DFT results

Compound	Space group	Theory	Average volume per atom [Å³ per atom]	observed
CdC2O2N2H6I2	P-1, no. 2	r2SCAN+rVV10	15.0	-
Dy5Ir4Si10	P4/mbm	r2SCAN	17.8	-
Cl6INb3Se	P3m1, no. 156	r2SCAN+rVV10	24.2	-
As4Ca3Cr3O16	P21/c, no. 14	r2SCAN+U	13.7	-
Cs2S6TiU2	C2/m, no. 12	r2SCAN+rVV10	29.4	-
ScYZn10	Pmmm, no. 47	r2SCAN	16.1	-
CeF6NiRb	P-31c, no. 163	r2SCAN+U	19.1	-
nickelbischofite (NiCl2·6H2O)	-	r2SCAN+U+rVV10	9.1	volume = 9.55 Å³/atom (diffraction)
Ge2La6Ru	P-62m, no. 189	r2SCAN	28.5	-
MgNb3S6	P6322, no. 182	r2SCAN	18.9	-
HfZrGa2	Amm2	r2SCAN	18.9	-
Sr2InGa3Al4	P-4m2	r2SCAN	22.2	-
CsNaAg2Po2	P-3m1	r2SCAN+rVV10	32.1	-
HoCo3Ga2	P6/mmm	r2SCAN	14.6	-
In5Mn2Ti4	P2/m, no. 10	r2SCAN	18.9	-
F6FeRb2Tl	P21/c, no. 14	r2SCAN+U	18.5	-
La8PdGe2	C2/m	r2SCAN	30.9	-
CsS4SbSi	P21/m, no. 11	r2SCAN+rVV10	27.7	-
Fe2I8NaTl	C2/m, no. 12	r2SCAN+U+rVV10	41.7	-
Ir3MnRu	C2/m, no. 12	r2SCAN	13.9	-
LaPt2Sn2	P21/m, no. 11	r2SCAN	22.8	-
CuNNiSr2	P4/mmm, no. 123	r2SCAN	20.3	-
F9K3Mg2Na	P-3m1, no. 164	r2SCAN	13.7	-
AcKO8S2	P-1, no. 2	r2SCAN	13.9	-
CaF6Hg	R-3, no. 148	r2SCAN	15.4	-
Cd2Cl6NaRb	C2/c, no. 15	r2SCAN+rVV10	30.6	-
Ag4Ba2GeSb3	P-4m2, no. 115	r2SCAN+rVV10	25.8	-
BPt5Y2	Cm, no. 8	r2SCAN	18.1	-
MgMo2O4	Cm, no. 8	r2SCAN+U	11.7	-
MoTi2Zn	P4/mmm, no. 123	r2SCAN	15.7	-
CuIn2Ir	Amm2, no. 38	r2SCAN	17.3	-
Ag3Pd12Rh	P4/mmm, no. 123	r2SCAN	15.3	-